{"formula": "MnPt4", "sg": "I4/mmm", "xc": "DFT (PBE)", "calculated Eg [eV]": 0.00}
{"formula": "Y3InN4", "sg": "R-3m", "xc": "HSE06 hybrid DFT", "calculated Eg [eV]": 1.91}
{"formula": "GeSc2Se2Te2", "sg": "R3m", "case": "+1% biaxial strain in the (0001) plane", "xc": "rVV10", "calculated Eg [eV]": 0.00}
{"formula": "CdHF", "sg": "F-43m", "xc": "GW (G0W0 from PBE)", "calculated Eg [eV]": 3.64}
{"formula": "cubic lithium iodide", "case": "1 GPa", "xc": "GW (G0W0 from PBE)", "calculated Eg [eV]": 6.06, "lab value": "LiI (rock salt, Fm-3m) at ambient pressure: band gap 6.1 eV (mostly low-temperature values)"}
{"formula": "wurtzite zinc(II) selenide", "sg": "No. 186", "xc": "PBE+D3(BJ)", "calculated Eg [eV]": 1.36, "lab value": "band gap 2.8 eV (wurtzite, 0 K, direct)"}
{"formula": "Hf1 N4 V3", "sg": "No. 65", "case": "constrained to the HfTi3N4 lattice", "xc": "r2SCAN meta-GGA", "calculated Eg [eV]": 0.00}
{"formula": "O6 Sn2 Ti1 Zr1", "sg": "No. 225", "xc": "DFT-LDA", "calculated Eg [eV]": 1.73}
{"formula": "Pb2 S1 Se1", "sg": "No. 166", "case": "biaxial ε∥ = +1.5%, (0001) plane", "xc": "PW91", "calculated Eg [eV]": 0.33, "lab value": "unstrained PbS0.5Se0.5 (alloy, Fm-3m): band gap 0.33 eV (300 K)"}
{"formula": "TiRu3Al6", "sg": "Amm2", "xc": "PBE+rVV10L", "calculated Eg [eV]": 0.00}
{"formula": "Ga2 Se1 Te1", "sg": "No. 160", "case": "biaxial ε∥ = -2.25%, (0001) plane", "xc": "PBEsol+D3", "calculated Eg [eV]": 0.55, "lab value": "GaTe0.5Se0.5 (alloy, monoclinic, C2/m): band gap 1.8 eV (nanostructure, photoluminescence)"}
{"formula": "C1 Si1 Sn2", "sg": "No. 160", "case": "biaxial ε∥ = +1%, (0001) plane", "xc": "DFT (PBE)", "calculated Eg [eV]": 0.00}
{"formula": "C1 N1 Ta1 Zr1", "sg": "No. 156", "case": "biaxial ε∥ = -1%, (0001) plane", "xc": "r2SCAN+rVV10", "calculated Eg [eV]": 0.00}
{"formula": "Ba2 O9 Sr1 Ti3", "sg": "No. 123", "xc": "HSE06 hybrid DFT", "calculated Eg [eV]": 3.14}
{"formula": "Cd2 Hg1 S4 Zn1", "sg": "No. 156", "case": "ordered, space group P3m1, 20% unlike pairs", "xc": "DFT (PBEsol)", "calculated Eg [eV]": 0.55}
{"formula": "wurtzite CdTe", "sg": "P63mc", "case": "-0.5% uniaxial strain along [0001]", "xc": "PBE+D3(BJ)", "calculated Eg [eV]": 0.74, "lab value": "CdTe (P63mc): band gap 1.47 eV (film, UV-Vis absorption)"}
{"formula": "Bi2 Fe1 Mn1 O6", "sg": "No. 146", "case": "+2% biaxial strain in (0001), no Poisson relaxation", "xc": "DFT (PBEsol)", "calculated Eg [eV]": 0.00}
{"formula": "K1 O3 Pb2 Rb1", "sg": "No. 166", "xc": "DFT-LDA", "calculated Eg [eV]": 1.37}
{"formula": "GeScSbSe4", "sg": "R3m", "xc": "vdW-DF-C09", "calculated Eg [eV]": 0.00}
{"formula": "Ge7 Si1", "sg": "No. 35", "case": "biaxial ε∥ = -1%, (001) plane", "xc": "DFT (PBE)", "calculated Eg [eV]": 0.00}
{"formula": "YScO3 (yttrium scandate)", "sg": "No. 156", "xc": "HSE06 hybrid DFT", "calculated Eg [eV]": 5.35, "lab value": "YScO3 (amorphous): band gap 6.0 eV (film)"}
{"formula": "As1 Ga1 In2 P2", "sg": "No. 44", "case": "biaxial ε∥ = -0.75%, (001) plane", "xc": "DFT (PBE)", "calculated Eg [eV]": 0.19}
{"formula": "Ga2 In3 P5", "sg": "No. 119", "case": "uniaxial strain ε = +1.2% along [100]", "xc": "DFT (PBE)", "calculated Eg [eV]": 0.64}
{"formula": "Mg1 O2 Zn1", "sg": "No. 156", "case": "biaxial ε∥ = +1.5%, (0001) plane", "xc": "HSE06@PBE", "calculated Eg [eV]": 3.69, "lab value": "Mg0.5Zn0.5O (alloy): band gap 4.5 eV (film)"}